Simulation summary

PdNi3In2 in P-6m2 | PET-OMat-S (machine-learned potential) | incompressibility: 117 GPa
2H-WTe2 | optB86b-vdW | incompressibility: 41 GPa
CdCoO2 in R3m | MACE-MPA-0 (machine-learned potential) (remark: not the ground state) | incompressibility: 116 GPa
ordered Hf0.2Zr0.2Ti0.6N in Imm2 | PET-OMat-S (machine-learned potential) | incompressibility: 254 GPa
W2NbCN2 in Pm | MACE-MPA-0 (machine-learned potential) | incompressibility: 294 GPa
beta-HgS in F-43m, on the lattice of CdS | PET-OMat-S+D3(BJ) (machine-learned potential) | incompressibility: 60 GPa [measured: HgS (P3221): bulk modulus 19.4 GPa (powder, high-pressure X-ray diffraction to 20 GPa)]
cubic perovskite SrNbO3 | PET-OMat-S (machine-learned potential) | incompressibility: 168 GPa
CdSnSb2 in I-42d | PET-OMat-S (machine-learned potential) | incompressibility: 38 GPa
InBa2NbO6 in P4/mmm | SevenNet-0 (machine-learned potential) | incompressibility: 128 GPa
HfP in Fm-3m | PET-OMAD-S (machine-learned potential) | incompressibility: 154 GPa
Cs2CuBiF6 in P4/mmm | PET-MAD-S 1.6 (machine-learned potential) | incompressibility: 36 GPa
PbBiO2Cl in Cmcm | LDA | incompressibility: 62 GPa [measured: PbBiO2Cl (tetragonal Sillen X, I4/mmm): bulk modulus 56 GPa (powder, 300 K, high-pressure synchrotron XRD)]
ZrN in Fm-3m, keeping the TiN lattice | vdW-DF-cx | incompressibility: 643 GPa [measured: unstrained ZrN (cubic rocksalt, Fm-3m): bulk modulus 249 GPa]
B2 MgY, CsCl-type input structure | MEAM (force field) | incompressibility: 45 GPa [measured: bulk modulus 42 GPa (Voigt average from measured stiffnesses)]
Sn3N4 in I-43d | MACE-MPA-0 (machine-learned potential) | incompressibility: 111 GPa [measured: Sn3N4 (γ, spinel, Fd-3m): bulk modulus 149 GPa (equation of state)]
YTaO4 in I4_1md | PBE | incompressibility: 176 GPa
wurtzite HgTe, keeping the CdTe lattice | PET-OMat-S (machine-learned potential) | incompressibility: 33 GPa [measured: unstrained HgTe (phase not stated): bulk modulus 47.6 GPa (4 K, adiabatic)]
SrCaV2O6 in P4/mmm | SevenNet-0 (machine-learned potential) | incompressibility: 146 GPa
NaCl-type ScS | LDA | incompressibility: 124 GPa
ordered AlP0.6Sb0.4 in R3m | PET-MAD-S 1.6+D3(BJ) (machine-learned potential) | incompressibility: 68 GPa
TiMoCN in R3m | PET-MAD-S 1.6 (machine-learned potential) | incompressibility: 277 GPa
WTaCSi in R3m | MACE-MPA-0 (machine-learned potential) | incompressibility: 167 GPa
Cd3In2GeO8 in Cm | SevenNet-0+D3(BJ) (machine-learned potential) | incompressibility: 114 GPa
K4As3 in Cmcm | PET-OMat-S (machine-learned potential) | incompressibility: 16 GPa